DFT results

* InScN2 (space group C2/m): DFT-LDA (remark: doubtful: it includes the strain energy of another functional's geometry) formation energy per atom -1.14 eV atom⁻¹
* PbSiGe3C5 (space group R3m): DFT (PBEsol) computed E_gap 0.43 eV
* B-Ta2O5, (001)-oriented surface, 5.4 Å film: r2SCAN meta-GGA mean NN distance 1.829 angstrom, film thickness (nucleus to nucleus) 5.202 angstrom, shortest interatomic distance 1.737 angstrom
* Ga2InP3 (space group Imm2), (010)-oriented surface, 11.8 Å film: PET-OMAD-S (machine-learned potential) surface energy per unit area 0.83 J/m2
* gamma-InSe (space group R3m), Si substituting for In (site 1 of 2), 1 in 14: PBE+D3(BJ) a-axis lattice constant 4.032 angstrom, c 24.78 angstrom, average distance from the dopant site to its 4 nearest neighbors 2.439 angstrom, ΔV/V (per-atom volumes) -0.722 %
* BiTeCl (space group P6_3mc), ultrathin sheet, 1 layer: HSEsol computed E_gap 2.45 eV [observed: BiTeCl (P63mc): band gap 0.77 eV (an absorption edge that doping may raise slightly, at 5 K, by infrared transmission, on thin flakes)]
* AlGa3As4 (space group Cm), (010)-oriented surface, 10.2 Å film: HSE06@PBE ionization energy 5.40 eV
* SnGeSe2 (space group P21/m), sheet, 1 layer: vdW-DF-cx (remark: doubtful: it includes the strain energy of another functional's geometry) formation energy per atom -0.23 eV atom⁻¹
* Al (space group Fm-3m): DFT-LDA average volume per atom 15.6 Å3/atom [observed: volume 16.41 Å³/atom (diffraction)]
* Ge3Si5 (space group Cmm2), neutral vacancy on the germanium sublattice (next to 1 Ge and 3 Si), 32-atom cell: DFT (PBEsol) computed occupied-unoccupied gap 0.000 eV
* Ag2SrSi2 (space group I4/mmm), neutral vacancy on the silicon sublattice, 25-atom cell: r2SCAN meta-GGA electronic DOS in a window of about ±0.4 eV centered on the Fermi energy 0.332 states/eV per atom
* AlAgCo (space group P3m1): DFT (PBEsol) computed E_gap 0.00 eV
* Cu, film, in (001) orientation,, about 7 Å thick, with Co for the outermost Cu: DFT (PBE) magnetization M 0.92 μB/atom
* MnFe2Ni3 (space group P2/m): WC electronic DOS in a window of about ±0.2 eV centered on the Fermi energy 1.015 states/eV per atom, spin polarization around the Fermi energy 24.74 %, largest atomic spin magnetic moment 2.437 Bohr magnetons
* ZnFe3Na4As4 (space group Pmm2): DFT (PBEsol) (remark: doubtful: it includes the strain energy of another functional's geometry) formation energy per atom -0.24 eV atom⁻¹
* MoWSSe3 (space group P3m1), indium dopant on a molybdenum site, 1 in 4: DFT (PBE) (remark: doubtful: it includes the strain energy of another functional's geometry) substitutional energy 4.58 eV
* Al2NiCo (space group Pmma): MEAM (force field) average volume per atom 11.9 Å3/atom
* graphite (C) (space group P6_3/mmc), ultrathin sheet, 2 layers: DFT-LDA cleavage energy Ecl 0.14 J/m2
* GeSi2N4 (space group Cc), neutral vacancy on the nitrogen sublattice (site 1 of 4), 28-atom cell: DFT (PBE) computed widest band gap in the vicinity of the Fermi level 1.052 eV, computed occupied-unoccupied gap 0.268 eV
* NbW2HfO8 (space group P2/m): DFT (PBEsol) electronic DOS in a window of about ±0.4 eV centered on the Fermi energy 0.445 states/eV per atom
* BiSbTe2Se (space group R3m): DFT-LDA average volume per atom 30.1 Å3/atom
* monteponite (CdO), neutral vacancy on the oxygen sublattice, 32-atom cell, O-rich: SevenNet-l3i5 (machine-learned potential) formation enthalpy 2.87 eV
* PtZrSi2 (space group Pmc2_1), (010)-oriented surface, 13.9 Å film: r2SCAN meta-GGA (remark: doubtful: it includes the strain energy of another functional's geometry) surface energy per unit area 2.45 J/m2
* rock-salt SrS (space group Fm-3m), neutral interstitial hydrogen, 32-atom cell, S-rich: DFT (PBEsol) (remark: doubtful: it includes the strain energy of another functional's geometry) formation enthalpy 1.75 eV